First-principles data

DyCdInCl6 (P-31c) by r²SCAN+rVV10 => electron density-of-states effective mass 0.73 m₀, conduction band effective density of states N<sub>c</sub> at room temperature 1.6e+19 per cm³, E<sub>CB2</sub> − E<sub>CB1</sub> 0.14 eV, hole effective mass m<sub>p</sub>* 1.3 m₀, m<sub>h</sub>* (DOS) 2.0 m₀, effective density of states in the valence band at room temperature 7e+19 per cm³
Al<sub>2</sub>TlKBr<sub>8</sub> (R-3) by r²SCAN+rVV10 => average partial charge on potassium by Bader partitioning 0.87 e, average partial charge on thallium by Bader partitioning 0.78 e, average partial charge on aluminum by Bader partitioning 2.36 e, average partial charge on bromine by Bader partitioning -0.80 e
SmPt2Ge2 (P4/nmm) by DFT (r2SCAN) => ħω_p 4.76 eV, root mean square (RMS) electron velocity on the Fermi surface 5.70 ×10⁵ m/s, ρ<sub>0</sub> × λ 13.2 ×10⁻¹⁶ Ω m², lowest plasma frequency ω<sub>p</sub> 2.81 eV, max. plasma freq. 5.49 eV, product of resistivity and electron mean free path along the most favourable axis 10.1 ×10⁻¹⁶ Ω m²
C<sub>13</sub>H<sub>10</sub>BrNO (P2<sub>1</sub>) by r²SCAN+rVV10 => average QTAIM atomic volume of C 10.2 Å^3, average QTAIM atomic volume of H 5.9 Å^3, average QTAIM atomic volume of O 16.8 Å^3, average QTAIM atomic volume of N 15.1 Å^3, average QTAIM atomic volume of Br 35.2 Å^3
Pt<sub>3</sub>PdNi<sub>2</sub> (P4/mmm) by DFT (r2SCAN) => CIE 1976 lightness 87, CIELAB red-green coordinate a* 1, CIE 1976 b* coordinate 3, chroma in the CIE L*a*b* colour space 3
ZnCu<sub>2</sub>Pt<sub>3</sub> (P-3m1) by DFT (r2SCAN) => Pt 5d projected DOS at the Fermi level (states/eV per Pt atom) 0.30, Cu 3d projected DOS at the Fermi level (states/eV per Cu atom) 0.20, Zn 3d projected DOS at the Fermi level (states/eV per Zn atom) 0.006
C<sub>2</sub>H<sub>8</sub>Cl<sub>3</sub>CuN (DMACuCl3) (P-1) by hybrid DFT (HSE06) => calculated energy band gap 2.78 eV
C12H20Ca2CuN6O22 (P-1) by r²SCAN+U+rVV10 => EFG tensor eigenvalue V<sub>zz</sub> for Ca 1.49 ×10²¹ V/m², Ca quadrupolar asymmetry parameter η<sub>Q</sub> 0.84, unsigned quadrupole coupling constant (QCC) of Ca 1.47 MHz, maximum calcium nuclear quadrupole resonance (NQR) frequency 0.291 MHz, EFG tensor eigenvalue V<sub>zz</sub> for Cu -15.0 ×10²¹ V/m², Cu quadrupolar asymmetry parameter η<sub>Q</sub> 0.28
C4H12N2O10Se2V2 (P21/c) by r²SCAN+rVV10 => mean atomic volume 9.2 Å3/atom [observed: volume 9.34 Å³/atom (100 K, diffraction)]
AgGa4Se7 (Pmn21) by hybrid DFT (HSE06) => largest sphere-integrated Se moment magnitude 0.23 Bohr magnetons
C<sub>8</sub>H<sub>18</sub>Cl<sub>2</sub>N<sub>2</sub>PtS<sub>2</sub> (P-1) by r²SCAN+rVV10 => hull distance 178 meV atom⁻¹, cohesive energy E<sub>c</sub> 4.10 eV per atom, D<sub>calc</sub> 2.24 g cm⁻³, energy of formation including the spin-orbit interaction -0.215 eV per atom
Ga<sub>4</sub>In<sub>2</sub>Sr<sub>3</sub> (C2/m) by DFT (r2SCAN) => reflectance dip wavelength 510 nm, R at the reflectance dip 36 %
C<sub>13</sub>H<sub>16</sub>O<sub>4</sub>S (P2<sub>1</sub>) by r²SCAN+rVV10 => average partial charge on carbon by Bader partitioning 0.10 e, average partial charge on hydrogen by Bader partitioning 0.07 e, average partial charge on oxygen by Bader partitioning -1.26 e, average partial charge on sulfur by Bader partitioning 2.63 e
RhSc<sub>3</sub>N (Cmcm) by DFT (r2SCAN) => EFG tensor eigenvalue V<sub>zz</sub> for Rh 3.93 ×10²¹ V/m², Rh quadrupolar asymmetry parameter η<sub>Q</sub> 0.50, EFG tensor eigenvalue V<sub>zz</sub> for N 0.72 ×10²¹ V/m², N quadrupolar asymmetry parameter η<sub>Q</sub> 1, unsigned quadrupole coupling constant (QCC) of N 0.354 MHz, maximum nitrogen nuclear quadrupole resonance (NQR) frequency 0.354 MHz
YFeO<sub>3</sub> (YFO) (P6<sub>3</sub>/mmc) by r²SCAN+U shifted to the HSE06 gap => RI (long-wavelength limit) 2.06, high-frequency dielectric constant ε<sub>∞</sub> 4.24, refractive index at a wavelength of 589 nm 2.14, birefringence in the long-wavelength limit 0.065, birefringence (λ = 589 nm) 0.089, Abbe value 16 [observed: YFeO3 (Pnma): size of the birefringence 0.034 (single crystal, n_a - n_b, light along c, wavelengths 1100-1800 nm; later compensator data somewhat smaller, polarization rotation spectrum)]
Rh<sub>2</sub>HfSc<sub>3</sub> (Pmc2<sub>1</sub>) by DFT (r2SCAN) => first-neighbor distance r(Hf–Rh) 2.56 angstrom, first-neighbor distance r(Sc–Rh) 2.58 angstrom
OsHgY<sub>2</sub>O<sub>8</sub> (Cmmm) by DFT (r2SCAN) => E(VB) − E(VB−1) 0.49 eV
Al<sub>6</sub>TiSc (P4/mmm) by DFT (r2SCAN) => ΔE<sub>f</sub> -0.45 eV per atom
SnZn<sub>2</sub>Mg<sub>8</sub> (C2/m) by DFT (r2SCAN) => average partial charge on magnesium by Bader partitioning 1.30 e, average partial charge on zinc by Bader partitioning -3.64 e, average partial charge on tin by Bader partitioning -3.15 e
Sc<sub>2</sub>SrSe<sub>4</sub> (Pnma) by r²SCAN+rVV10 => average QTAIM atomic volume of Sr 18.8 Å^3, average QTAIM atomic volume of Sc 10.8 Å^3, average QTAIM atomic volume of Se 32.7 Å^3
PdAl2 (I4/mmm) by DFT (r2SCAN) => hyperbolic bandwidth 0.32 eV, absorptive part ε<sub>2</sub> of the interband dielectric function averaged from 800 to 2500 nm 22
Bi4V2O11 (P1) by DFT (r2SCAN) => hole mass m<sub>h</sub> at 11° off the b-axis 3.1 m₀, hole effective mass at 14° from the a* axis 5.4 m₀, effective mass of holes at 5° to the ab-plane normal 34 m₀
Fe<sub>7</sub>Si (I4/mmm) by DFT (r2SCAN) => C11 315 GPa, C12 57.7 GPa, C13 148 GPa, C33 217 GPa, C44 112 GPa, C66 37.1 GPa
Cu<sub>2</sub>LaNaP<sub>2</sub> (P-3m1) by DFT (r2SCAN) => La 5d projected DOS at the Fermi level (states/eV per La atom) 0.23, La 4f projected DOS at the Fermi level (states/eV per La atom) 0.033, Cu 3d projected DOS at the Fermi level (states/eV per Cu atom) 0.054, P 3p projected DOS at the Fermi level (states/eV per P atom) 0.11